formula & space group & expt. & method & volume per atom [Å³ per atom] \\
\hline
SbSeCl & No. 62 & - & r2SCAN+rVV10 & 26.2 \\
Cd6TiO8 & Fm-3m & - & r²SCAN & 13.4 \\
BiAuIn$_{4}$Se$_{8}$ & No. 160 & - & r2SCAN+rVV10 & 26.9 \\
MnPtAuZn & No. 99 & - & r²SCAN & 15.2 \\
Cs2RbAgCl5 & Cmc21 & - & r2SCAN+rVV10 & 32.5 \\
MnZnB & No. 63 & - & r²SCAN & 10.6 \\
YAu2Sb & I4/mmm & - & r²SCAN & 21.8 \\
LaRhPtP & No. 129 & - & r²SCAN & 19.2 \\
KU(BO$_{3}$)$_{2}$ & No. 148 & - & r2SCAN+U & 14.0 \\
TaW2 & I4/mmm & - & r²SCAN & 16.5 \\
CsTl$_{2}$LaI$_{6}$ & No. 146 & - & r2SCAN+rVV10 & 49.7 \\
BiMn$_{2}$I$_{8}$ & No. 12 & - & r2SCAN+U+rVV10 & 43.8 \\
lanthanum gold nitride (La2AuN) & Pnma & - & r2SCAN+rVV10 & 25.2 \\
Y$_{6}$SbS$_{4}$ & No. 63 & - & r²SCAN & 23.3 \\
Ca$_{2}$MgIn$_{6}$ & No. 191 & - & r²SCAN & 25.9 \\
Gd$_{3}$B$_{2}$N$_{4}$ & No. 71 & - & r²SCAN & 12.4 \\
Sc$_{2}$Mg$_{2}$PtCuZn$_{2}$ & No. 115 & - & r²SCAN & 16.9 \\
V$_{2}$Ga & No. 63 & - & r²SCAN & 13.7 \\
Ta$_{2}$Se$_{3}$ & No. 12 & - & r²SCAN & 20.6 \\
CsFeInH$_{6}$ & No. 149 & - & r²SCAN & 13.3 \\
C$_{32}$H$_{30}$N$_{4}$O$_{4}$ & No. 2 & - & r2SCAN+rVV10 & 9.4 \\
Cu4Zn5 & I4/mmm & - & r²SCAN & 12.6 \\
TaCo3Ga2 & P4/mmm & - & r²SCAN & 12.7 \\
C2H4N3O4PZn & Pca21 & volume = 10.77 Å³/atom (296 K, diffraction) & r2SCAN+rVV10 & 10.4 \\